Benchmark for Pr3TiSb5 (P63/mcm)

Volume: measured: 26.33 Å³/atom (295 K, diffraction) | calculated: r²SCAN+rVV10 27 Å³/atom; r²SCAN 27.43 Å³/atom